Calculated properties

When HfTe$_{2}$ (P6$_{3}$mc) is calculated with r2SCAN+D3(BJ), the elastic modulus C$_{33}$ is 34.26 GPa, the elastic modulus C$_{44}$ is 8.45 GPa and the Poisson's ratio (Voigt–Reuss–Hill average) is 0.232.
When Nb$_{8}$Pt (Fmmm) is calculated with MACE-MPA-0 (machine-learned potential), the frequency of the lowest Γ-point optical mode (negative values denote imaginary frequencies) is 89.97 cm-1.
When Mn2O3 (Ia-3) is calculated with r2SCAN, the average volume per atom is 10.4 Å3/atom. Experiment gives it a volume of 10.43 Å³/atom (diffraction).
We ran r2SCAN on FeGa$_{3}$ (P4$_{2}$/mnm) (under +2.25% shear between [100] and [001]) (remark: doubtful) and found that its harmonic average of the effective mass of holes over crystal directions is 1.586 m_e.
When C$_{26}$H$_{18}$Se$_{2}$ (P$\bar{1}$) (at 0.5 GPa) is calculated with rVV10 (remark: doubtful: the cell isn't fully relaxed), the average volume per atom is 10.1 Å3/atom. As measured, C26H18Se2 (P-1) at ambient pressure has a volume of 11.06 Å³/atom (292 K, diffraction).
We ran TASK on Mg2Mn2S3Se (R3m) (remark: not the ground state) and found that its net magnetization is 1.25 μB/atom.
When SiSn (I$\bar{4}$) ((001) in-plane biaxial strain of +0.8%) is calculated with HSE06, the average volume per atom is 27.0 Å3/atom.
When Na2UF8 (I4/mmm) is calculated with r2SCAN+D3(BJ)+SOC, the average volume per atom is 14.0 Å3/atom.
When YGaAl2N4 (C2/m) is calculated with HSE06, the average volume per atom is 10.1 Å3/atom.
We ran PBEsol on WN (P6$_{3}$mc) ((0001) in-plane biaxial strain of +1.6%) and found that its N(E) within ~0.4 eV of E$_{F}$ is 0.378 states/eV per atom and its mean in-plane stress σ$_{∥}$ (positive = tensile) is 9.281 GPa.
When FePt3 (I4/mmm) is calculated with HSE06 (remark: doubtful: it includes the strain energy of another functional's geometry), the heat of formation is -0.39 eV per atom. In experiments on FePt3 (Pm-3m), the formation enthalpy is -0.2145 eV/atom (high-temperature direct synthesis calorimetry).
When Zr$_{3}$Cr$_{2}$C$_{2}$N$_{3}$ (I4mm) is calculated with revTPSS, the N(E) within ~0.2 eV of E$_{F}$ is 0.306 states/eV per atom, the spin polarization near the Fermi level is 40.23 % and the highest spin moment of any atom is 2.867 μ_B.
We ran MS2 on Sc$_{3}$BiN (Pm$\bar{3}$m) and found that its N(E) within ~0.2 eV of E$_{F}$ is 0.868 states/eV per atom.
When Ba2Sr2SnS5 (P1) is calculated with LDA, the calculated energy gap is 1.75 eV.
When Sr$_{2}$RhCoSi$_{2}$ (P$\bar{4}$m2) ((001) in-plane biaxial strain of +3.6%) is calculated with PET-OMat-S (machine-learned potential), the average volume per atom is 24.3 Å3/atom.
We ran PET-MAD-S 1.6 (machine-learned potential) on Sn$_{2}$Te$_{2}$Se (Cmc2$_{1}$) (-2.25% uniaxial deformation along [100]) and found that its energy relative to the unstrained structure is 1.949 meV/atom and its σ$_{uniaxial}$ (tensile > 0) is -0.898 GPa.
We ran PBEsol on Pb$_{2}$Mg$_{2}$SeTe$_{3}$ (P$\bar{4}$m2) and found that its average volume per atom is 36.9 Å3/atom.
When Si9C7 (R3m) (at 1 GPa) is calculated with r2SCAN+rVV10 (remark: doubtful), the N(E) within ~0.4 eV of E$_{F}$ is 0.210 states/eV per atom.
We ran r2SCAN on Y$_{4}$ZrN$_{5}$ (I4/m) and found that its compression modulus is 187 GPa.
We ran r2SCAN on Fe$_{14}$AlPb (Cmmm) and found that its average volume per atom is 12.7 Å3/atom.
We ran HSE06+D3(BJ) on HfTiTa$_{2}$Se$_{2}$Te$_{6}$ (P1) and found that its calculated energy gap is 0.00 eV.
When Ta$_{4}$MoSSe$_{9}$ (R3m) ((0001) in-plane biaxial strain of +1.2%) is calculated with r2SCAN, the calculated energy gap is 0.00 eV.
When Mg2Ni2Si3 (C2/m) (-2% uniaxial strain along [100]) is calculated with LDA, the N(E) within ~0.2 eV of E$_{F}$ is 0.293 states/eV per atom.
When Cs$_{2}$HfBr$_{5}$I (I4mm) ((110) in-plane biaxial strain of -2%) is calculated with PBEsol, the calculated energy gap is 2.47 eV.